Simulation summary

| crystal | space group | case | experimental value | theory | remark | mean atomic volume [Å³ per atom] |
|---|---|---|---|---|---|---|
| RbKMgCl4 | I4mm | - | - | GGA-PBEsol | - | 27.5 |
| CaHfP | P4/nmm | - | - | r2SCAN+rVV10 | - | 21.4 |
| herzenbergite (stannous sulfide) | - | biaxial ε∥ = +3%, (001) plane | unstrained SnS (Pnma): volume = 24.31 Å³/atom (diffraction) | HSE | - | 25.9 |
| Ga2Al2BAs5 | R3m | biaxial ε∥ = +1%, (10-10) plane | - | HSE | - | 21.4 |
| ordered InSe0.75S0.25 | R3m | pressurized to 1.5 GPa | - | rVV10 | - | 28.4 |
| CsReCl6 | R-3 | - | - | GGA-PBEsol | - | 27.6 |
| perovskite Ti3AlC | - | biaxial ε∥ = +2.4%, (001) plane | - | mBEEF | - | 14.8 |
| TiMnCoSn | F-43m | - | - | HSE12 | - | 13.4 |
| AgGa3As2S2 | P-4m2 | - | - | HSE | - | 22.5 |
| ordered Hg0.5Zn0.5Se | Cm | pressurized to 2 GPa | - | r2SCAN+SOC | - | 24.9 |
| Al3PAs2 | Imm2 | +3% biaxial strain in the (001) plane | - | r²SCAN | - | 22.7 |
| BaZnAg3 | I4mm | - | - | DFT-LDA | - | 22.0 |
| SrRhAl4Si2 | P4/mmm | - | - | DFT-LDA | - | 17.8 |
| SrHg2 | Cmmm | - | SrHg2 (P6/mmm): volume = 27.13 Å³/atom (diffraction) | GGA-PBEsol | doubtful: the cell's symmetry or starting geometry may have kept it from a lower structure | 27.6 |
| Sr2Ge | Fm-3m | - | Sr2Ge (Pnma): volume = 33.67 Å³/atom (diffraction) | SCAN | - | 37.1 |
| LiPd2Sn | Fm-3m | - | volume = 15.36 Å³/atom (diffraction) | r²SCAN | - | 15.6 |
| A15 Nb3Si | - | +1% strain applied along the [110] axis | unstrained Nb3Si (Pm-3m): volume = 18.79 Å³/atom (diffraction) | optB86b-vdW | - | 16.5 |
| Sr2IrCu | R3m | - | - | DFT-LDA | - | 28.9 |
| LaTaAs2 | R-3m | - | - | HSE | - | 22.3 |
| ZnMoN2 | P63mc | +2% biaxial strain in the (10-10) plane | - | PET-MAD-S 1.6 (machine-learned potential) | - | 10.8 |
| BaRu2P2 | Fmmm | - | - | GGA-PBEsol | - | 19.2 |
| SnSi3O8 | P2/m | - | - | r²SCAN | - | 8.8 |
| TiAl2 | P2/m | - | TiAl2 (Cmmm): volume = 16.09 Å³/atom (diffraction) | GGA-PBEsol | - | 15.9 |
| Nb3Mo | Cmcm | - | - | MACE-MPA-0 (machine-learned potential) | - | 17.5 |
| CdPb3S3Se | Pmmm | - | - | mBEEF | - | 26.0 |
| Sc2InAlN4 | P4mm | - | - | GGA-PBEsol | - | 11.0 |
| ScPtP | F-43m | - | - | TM | - | 17.8 |
| LaYOs2Ge2Si4 | Amm2 | - | - | r²SCAN | - | 18.4 |
| AuBiO2 | P2_1/m | - | - | HSE | - | 17.8 |
| BaScAu2 | P4/mmm | - | - | LAK | - | 26.2 |
| SiGeN2O | P2_1 | - | - | r²SCAN | - | 12.8 |
| MgHfCuZn | Imm2 | - | - | PET-MAD-S 1.6 (machine-learned potential) | - | 16.2 |